Calculated properties

We ran LAK on a neutral vanadium-on-yttrium antisite in yttrium orthovanadate (I41/amd, No. 141) (36-atom cell) and found that its total spin moment per cell is 2 Bohr magnetons and its maximum local spin moment is 1.855 Bohr magnetons.

When Bi substituting for Sn in BaSnZr2O6 (Pmm2) (1 in 4) is calculated with r²SCAN+rVV10, the total spin moment per cell is 1 Bohr magnetons and the maximum local spin moment is 0.171 Bohr magnetons.

When a neutral vacancy on the selenium sublattice (V(Se)) (next to 3 Ti) in SnTiSe4 (P-3m1, No. 164) (24-atom cell) is calculated with LDA, the density of states N(E) averaged over approximately E_F ± 0.4 eV is 0.387 states/eV per atom.

In experiments on TiS2 (P-3m1), the formation enthalpy is -426.9 kJ/mol, or -1.475 eV/atom (powder, combustion calorimetry). We ran LDA on titanium(IV) sulfide (P-3m1, No. 164) and found that its formation energy per atom is -1.6 eV per atom.

When a (001)-oriented cesium strontium bromide surface (Pnma, No. 62) (4.0 Å film) is calculated with SevenNet-l3i5 (machine-learned potential), the γ_surf is 0.2 J m⁻².

When SnHfS4 (C2/m, No. 12) is calculated with PBE+D3(BJ), the unit cell dimension a is 13.12 Å, the b lattice parameter is 3.624 Å, the cell parameter along the c axis is 6.358 Å, the volumetric mass density is 5.284 g/cm^3, the average nearest-neighbor distance ⟨d_NN⟩ is 2.549 Å and the lattice angle β of the conventional cell is 117.8 °.

When CrMoB2 (I41md, No. 109) is calculated with SevenNet-0 (machine-learned potential), the wavenumber of the lowest-lying optical phonon at the Brillouin zone centre (negative if imaginary) is 101.0 cm⁻¹.

In experiments on Ta2O5 (β, orthorhombic), the formation enthalpy is -2047.3 kJ/mol, or -3.0313 eV/atom. When B-Ta2O5 (C2/c) is calculated with r²SCAN, the formation energy per atom is -3.1 eV per atom.

When CoTiSi (P31m, No. 157) is calculated with GGA-PBEsol, the density of states N(E) averaged over approximately E_F ± 0.4 eV is 0.704 states/eV per atom.

When PbSi2Ge3 (Imm2, No. 44) is calculated with SevenNet-0 (machine-learned potential), the formation energy per atom is 0.1 eV per atom.

In the lab, YTaO4 (P2/c) shows a volume of 12.21 Å³/atom (diffraction). We ran SevenNet-l3i5 (machine-learned potential) on M'-yttrium tantalate (P2/c, No. 13) and found that its atomic volume is 13 Å^3/atom.

When a (001)-oriented trirutile-type lithium hexafluorotitanate surface (18.1 Å film) is calculated with GGA-PBE, the IP is 8.4 eV.